Calculated properties

Q: What does DFT (PBEsol) give for the AgCu2Sn(11-20) surface in P-6m2, no. 187 (4.1 Å film)?
A: The surface energy γ is 0.95 J/m².

Q: What does DFT (PBE) give for the ordered PdSi0.5Ge0.5(010) surface in Pmc2_1, no. 26 (18.5 Å film)?
A: The theoretical energy gap is 0.00 eV.

Task: estimate the r²SCAN+D3(BJ) result for a neutral Al-on-Ga antisite (site 3 of 3) in Ga3AlO6 in R3 (40-atom cell).
Answer: theoretical maximum bandgap in the neighbourhood of the Fermi energy 3.771 eV and theoretical occupied-unoccupied gap 3.771 eV
Measurements on Al0.5Ga1.5O3 (alloy, monoclinic beta, C2/m) find a band gap of 5.15 eV (film, XPS energy loss onset).

Task: estimate the r2SCAN meta-GGA result for neutral antisite Pt on the Si sublattice (next to 2 Pt, 3 Si, 1 Ti and 4 Zr) in Zr2TiPtSi4 in Pm, no. 6 (32-atom cell) (remark: doubtful: the average over energy may be far from the value at the Fermi level itself, and can even change the other way).
Answer: density of states within about 0.4 eV of the Fermi energy 0.523 states/eV per atom

Task: estimate the r2SCAN meta-GGA result for Ba replacing Sr in Sr2TiNbO6 in I4/m, no. 87 (1 in 6) (remark: doubtful: two programs disagree under PBEsol).
Answer: substitution energy 0.11 eV

Q: What does r2SCAN meta-GGA give for the Pd4Ni2Si3(010) surface in Amm2, no. 38 (21.2 Å film)?
A: The density of states within about 0.2 eV of the Fermi energy is 0.243 states/eV per atom.

Task: estimate the WC result for a neutral C vacancy (6-fold site) in rhombohedral aluminum carbide in R-3m, no. 166 (49-atom cell, C-rich) (remark: doubtful: it includes the strain energy of another functional's geometry).
Answer: ΔEf 3.00 eV

Q: What does DFT (PBEsol) give for ordered Al0.5Ga0.5P0.75As0.25 in Amm2, no. 38?
A: The average volume per atom is 20.9 Å3/atom.

Q: What does HSEsol give for a sheet of ZrNCl in R-3m (2 layers)?
A: The ionization energy is 7.32 eV.

Task: estimate the DFT (PBEsol) result for the full-Heusler MnNi2Sb(110) surface (8.4 Å film).
Answer: work function 4.47 eV

Task: estimate the DFT (PBEsol) result for the ordered NiGe0.5Si0.5(010) surface in Pmc2_1, no. 26 (11.3 Å film).
Answer: surface energy γ 2.26 J/m²

Task: estimate the rVV10 result for H2CrO2 in Cmc2_1, no. 36 (remark: not the ground state).
Answer: total magnetic moment per atom 0.80 μB/atom

Task: estimate the PET-OMat-S+D3(BJ) (machine-learned potential) result for ordered Hg0.25Mg0.25Zn0.5S0.5Se0.5 in P1, no. 1.
Answer: B0 60 GPa

Task: estimate the DFT (PBEsol) result for ordered In0.5Ga1.5O3 in R3, no. 146.
Answer: theoretical maximum bandgap in the neighbourhood of the Fermi energy 2.158 eV and theoretical occupied-unoccupied gap 2.158 eV
In the lab, In0.5Ga1.5O3 (alloy, monoclinic beta-Ga2O3 type (dominant), C2/m) shows a band gap of 4.55 eV (film).

Q: What does DFT (PBE) give for the Si5C3Ge2(100) surface in C2, no. 5 (15.3 Å film)?
A: The CBM depth below vacuum is 4.25 eV.

Q: What does PBEsol+D3(BJ) give for the neutral H interstitial in α-sodium aluminate in R-3m, no. 166 (52-atom cell)?
A: The net spin magnetisation per cell is 0.998 μ_B and the largest atomic spin magnetic moment is 0.309 μ_B.

Task: estimate the DFT (PBEsol) result for a neutral S vacancy (site 2 of 2) in Mg2SnS3 in Immm, no. 71 (30-atom cell, from the pure elements).
Answer: ΔEf 3.01 eV

Task: estimate the PET-OMAD-S (machine-learned potential) result for As replacing P in Ba3Zn3P2TeO14 in P321, no. 150 (1 in 4).
Answer: substitution energy 4.47 eV

Q: What does r2SCAN meta-GGA give for the SnSi2CGe2(11-20) surface in P3m1, no. 156 (5.7 Å film)?
A: The average nearest-neighbor distance ⟨dNN⟩ is 2.175 Å, the slab thickness between the outermost nuclei is 4.792 Å and the minimum distance between any two atoms is 1.775 Å.

Q: What does rVV10 give for a (0001) slab of tin (Sn) in P6_3/mmc, no. 194 (23.0 Å film, hydrogen-capped) (remark: doubtful)?
A: The density of states within about 0.2 eV of the Fermi energy is 0.035 states/eV per atom.

Task: estimate the DFT-LDA result for the rutile germania(100) surface (8.9 Å film).
Answer: theoretical minimum direct energy gap 1.994 eV
When bulk GeO2 (rutile, P42/mnm) is measured, the band gap is 4.68 eV (10 K, optical absorption).

Q: What does DFT (PBE) give for SnGe in R-3m (remark: doubtful)?
A: The density of states within about 0.2 eV of the Fermi energy is 0.056 states/eV per atom.

Q: What does PBE+D3(BJ) give for Zn replacing In in InBP2 in R3m, no. 160 (14.3% Zn)?
A: The density of states within about 0.4 eV of the Fermi energy is 0.121 states/eV per atom.

Task: estimate the HSE06@PBE result for the Mg2AsI(11-20) surface in P3m1, no. 156 (8.2 Å film).
Answer: theoretical minimum direct energy gap 2.059 eV